At the DFT (PBEsol) level, OsAl [Pm-3m] shows a bulk modulus of 253 GPa.
According to hybrid DFT (HSE06), Ba3V4O13 [C2/c] has an energy of formation of -2.83 eV per atom.
According to r2SCAN+rVV10, a (111) slab of Tl2B12H12 [Fm-3] has an ionization potential of 6.85 eV.
At the r2SCAN+DMFT at 1300 K with U = 1 eV and J = 0.1 eV, paramagnetic, with an assumed rate for phonons level, RuNaO2 [C2/m] (u: 1.0, j: 0.1, double counting: following, bands: r2scan, kelvin: 1300) (remark: with mostly assumed scattering) shows a paramagnet's resistivity at 1300 K by DMFT of 561 μΩ cm and a paramagnet's Seebeck coefficient at 1300 K by DMFT of 41.5 μV/K.
According to DFT (r2SCAN), AlReGe [I4mm] has a computed band gap of 0.23 eV.
According to Meep, on r2SCAN, eta-Cu2Ti4O has a contrast of the mask's dense lines of 92.7 % and a mask's difference in best focus between two pitches of 12.3 nm.
Experiment gives Fe2CaO4 (Pnma) a bulk modulus of 159 GPa (single crystal, single-crystal X-ray diffraction under pressure). At the hybrid HSE06, Reuss's bound at 300 K level, harmunite (Fe2CaO4) shows a Reuss bulk modulus at 300 K by HSE06 of 171.1 GPa.
At the DFT (r2SCAN) level, AlScB3 [Cmcm] shows a volume of 9.9 Å³ per atom.
According to PBE0, BiAl(BO3)2 [R-3] has a static permittivity of 17.3.
Experimentally, NiMn (L1_0, P4/mmm) has a band gap of 0 eV (a metal, no gap). According to r2SCAN+DMFT at 600 K with a fixed double counting, B2 NiMn [Pm-3m] has a daylight transmittance of a metal's 10 nm film by DMFT of 21 %, a paramagnet's gap in DMFT's optics of 0.0 eV, a weight of the conductivity under 0.5 eV by DMFT, as a share of the bands' of 41 %, an absorption coefficient at 5000 nm by DMFT of 27.9 per μm, a reflectance at 5000 nm by DMFT of 84 % and a solar absorptance of a flat surface by DMFT of 33.1 %.
At the Meep, on r2SCAN level, ZrWMo [Imma] shows a contrast of the mask's dense lines of 91.0 % and a mask's difference in best focus between two pitches of 10.6 nm.
At the r2SCAN+U level, V2CuCaO7 [P2/c] shows a density of 3.48 g/cm³ and an energy above competing phases of 4 meV/atom.
At the DFT (r2SCAN) level, BeCuPd2 [P4/mmm] shows a volume of 12.2 Å³ per atom.
According to DFT (r2SCAN), GdRuO4 [C2/c] has a density of 7.27 g/cm³, an energy above competing phases of 52 meV/atom and a cohesive energy of 5.81 eV/atom.
At the r2SCAN+rVV10 level, a (001) slab of P2S3 [Pnma] (remark: perhaps lowered by a distortion) shows a surface energy of 0.23 J/m².
At the r2SCAN+rVV10 level, zincblende BeS shows a volume of 14.3 Å³ per atom.